* monoclinic Sc5GeSe5(010) surface (space group C2/m): r2SCAN meta-GGA surface energy σ 0.5 J/m^2
* rhombohedral In3GeO6 (space group R-3): isotropic Eliashberg theory in r2SCAN superconducting critical temperature Tc (isotropic Migdal–Eliashberg, r2SCAN) 0.0 K
* Cs2LiIr(CN)6 (space group Fm-3m): r2SCAN meta-GGA mean atomic volume 19 A^3/atom [experiment: volume 19.25 Å³/atom (diffraction)]
* monoclinic In5S7 (space group C2/m): r2SCAN meta-GGA E_f -0.7 eV per atom
* monoclinic KNdGeS4 (space group P21): HSE06 hybrid DFT (remark: 4f levels left out) calculated band gap 3.3 eV
* LaP5 (space group P21/m): r2SCAN meta-GGA E_f -0.7 eV per atom
* Ca3PdZn2 (space group Pnma): r2SCAN meta-GGA E_f -0.4 eV per atom
* orthorhombic NaAg2In5(103) surface (space group Immm): r2SCAN meta-GGA surface energy σ 0.4 J/m^2
* Ag2HgGeSeS3 (space group Cm): r2SCAN meta-GGA density 5.77 g/cm3, formation energy ΔEcp relative to the most competing phases 12 meV/atom, cohesive energy Ec 2.95 eV per atom
* KLiSe (space group P4/nmm): r2SCAN meta-GGA net spin moment 0.0 μB per atom
* cubic Al8BiP7 (space group F-43m): r2SCAN meta-GGA mean atomic volume 22 A^3/atom
* CoP2 (space group P21/c): r2SCAN meta-GGA LTC in the direction of easiest heat flow at 300 K from the phonon Boltzmann equation at the r2SCAN level 64.72 W m⁻¹ K⁻¹
* monoclinic C8N2F4(010) surface (space group C2): r2SCAN+rVV10 (remark: may be polar) surface energy σ 0.2 J/m^2
* K2Ga2Sb2O7 (space group P-3m1): DD-r2SCANH with spin-orbit coupling calculated band gap 5.8 eV
* tetragonal Ag2MgSiTe4 (space group I-42m): HSE06 hybrid DFT calculated band gap 1.4 eV
* ZnIn2SnO6 (space group R3): G0W0 with the Wannier-Mott model (from r2SCAN) (remark: with the binding by the Wannier-Mott model) calculated optical band gap (G0W0-BSE) 3.19 eV
* cubic Ba4SrBi3O12 (space group Im-3m): r2SCAN meta-GGA mean atomic volume 17 A^3/atom
* trigonal iron thiogallate: r2SCAN+rVV10 (remark: without scattering by spins) aa component of the lattice thermal conductivity tensor at 300 K (BTE with r2SCAN force constants) 11.23 W m⁻¹ K⁻¹, b-axis lattice thermal conductivity at 300 K from the Boltzmann transport equation with r2SCAN 11.23 W m⁻¹ K⁻¹, lattice thermal conductivity along [001] at 300 K obtained by solving the BTE with r2SCAN force constants 1.93 W m⁻¹ K⁻¹, directionally averaged lattice thermal conductivity κl at 300 K for a monoisotopic composition (Peierls–Boltzmann equation, r2SCAN) 8.23 W m⁻¹ K⁻¹, vdW-corrected r2SCAN phonon thermal conductivity κph in the direction of best heat conduction at 300 K 11.2 W m⁻¹ K⁻¹
* α-zinc metaphosphate(110) surface (space group C2/c): r2SCAN meta-GGA ionization potential (IP) 8.2 eV
* monoclinic Sr2PdAl2(111) surface (space group C2/c): r2SCAN meta-GGA work function 2.8 eV
* tetragonal W2AlB2 (space group P4/mbm): r2SCAN meta-GGA E_f -0.3 eV per atom
* chalcopyrite copper gallium telluride, bands: hse06, direction: fastest, kelvin: 300, field: 100, length: 50: ensemble Monte Carlo (on r2SCAN's valleys corrected by HSE06) average electron velocity over the first 50 nm at 100 kV/cm 1.29 10⁷ cm/s, μe along the field (Monte Carlo) 4100 cm² V⁻¹ s⁻¹
* orthorhombic Ti2VO4 (space group Fdd2): r2SCAN+U phonon mean free path at 50% cumulative lattice thermal conductivity at 300 K (BTE, r2SCAN+U) 40.4 nm, relative weight of four-phonon processes in the scattering of heat-conducting phonons at 300 K (r2SCAN+U Boltzmann transport) 3.0 %
* tetragonal Sc3MgIr2 (space group P4/mmm): the Boltzmann equation for a metal (r2SCAN, scaled by Ziman's formula, with PBEsol's spin-orbit correction) ρph(77 K) from Ziman's formula (r2SCAN, with any SOC correction) 2.67 μΩ-cm